M-type LuTaO$_{4}$, Lu-site Re, substituted fraction x = 1/4
functional: r2SCAN
calculated largest E$_{g}$ near the Fermi energy: 2.317 eV
calculated E$_{LUMO}$ − E$_{HOMO}$: 0.557 eV

NaZnSeH in R$\bar{3}$m, Zn-site Au, substituted fraction x = 1/8
functional: HSE06
calculated largest E$_{g}$ near the Fermi energy: 2.141 eV
calculated E$_{LUMO}$ − E$_{HOMO}$: 0.000 eV

stannite-type Cu$_{2}$ZnSiTe$_{4}$, Te-site Se, substituted fraction x = 1/16
functional: sX-LDA
calculated largest E$_{g}$ near the Fermi energy: 0.885 eV
calculated E$_{LUMO}$ − E$_{HOMO}$: 0.885 eV
measured: undoped Cu2ZnSiTe4 (tetragonal, I-42m): band gap 1.47 eV

AgAlO$_{2}$ in Pna2$_{1}$, Ag-site Li, substituted fraction x = 1/8
functional: r2SCAN
calculated largest E$_{g}$ near the Fermi energy: 1.417 eV
calculated E$_{LUMO}$ − E$_{HOMO}$: 1.417 eV
measured: undoped AgAlO2 (Pna21): band gap 2.83 eV

CdAt$_{2}$, sheet
functional: HSE06
calculated largest E$_{g}$ near the Fermi energy: 2.816 eV
calculated E$_{LUMO}$ − E$_{HOMO}$: 2.816 eV

TiVO$_{4}$ in Pca2$_{1}$, vanadium-site Fe, substituted fraction x = 1/8
functional: HSE06
remark: doubtful: the cells may differ in a second way, such as a distortion that only some of them made, so their differences needn't come from the stated change
calculated largest E$_{g}$ near the Fermi energy: 2.413 eV
calculated E$_{LUMO}$ − E$_{HOMO}$: 2.413 eV

Pb$_{4}$F$_{7}$I in Cmcm, neutral I antisite on the Pb site (8-fold site), 24-site supercell
functional: LDA
remark: doubtful: the cell's symmetry or starting geometry may have kept it from a lower structure
calculated largest E$_{g}$ near the Fermi energy: 1.933 eV
calculated E$_{LUMO}$ − E$_{HOMO}$: 0.272 eV

InGa$_{5}$As$_{3}$Sb$_{3}$ in P1, Ga-site Zn (site 4 of 5), substituted fraction x = 1/20
functional: r2SCAN
calculated largest E$_{g}$ near the Fermi energy: 0.216 eV
calculated E$_{LUMO}$ − E$_{HOMO}$: 0.000 eV

MgInGaO$_{4}$ in Imma
functional: optB88-vdW
calculated largest E$_{g}$ near the Fermi energy: 1.999 eV
calculated E$_{LUMO}$ − E$_{HOMO}$: 1.999 eV

AgAuCl4, Hg substituting for Ag in a sheet, 1 in 6
functional: HSE06
calculated largest E$_{g}$ near the Fermi energy: 1.895 eV
calculated E$_{LUMO}$ − E$_{HOMO}$: 0.000 eV

MgB$_{4}$ in Pnma
functional: PBEsol
calculated largest E$_{g}$ near the Fermi energy: 0.353 eV
calculated E$_{LUMO}$ − E$_{HOMO}$: 0.353 eV

chalcopyrite ZnGeP$_{2}$, Ge-site Au, substituted fraction x = 1/8
functional: r²SCAN+D3(BJ)
calculated largest E$_{g}$ near the Fermi energy: 0.852 eV
calculated E$_{LUMO}$ − E$_{HOMO}$: 0.000 eV
measured: undoped ZnGeP2 (I-42d): band gap 2.2 eV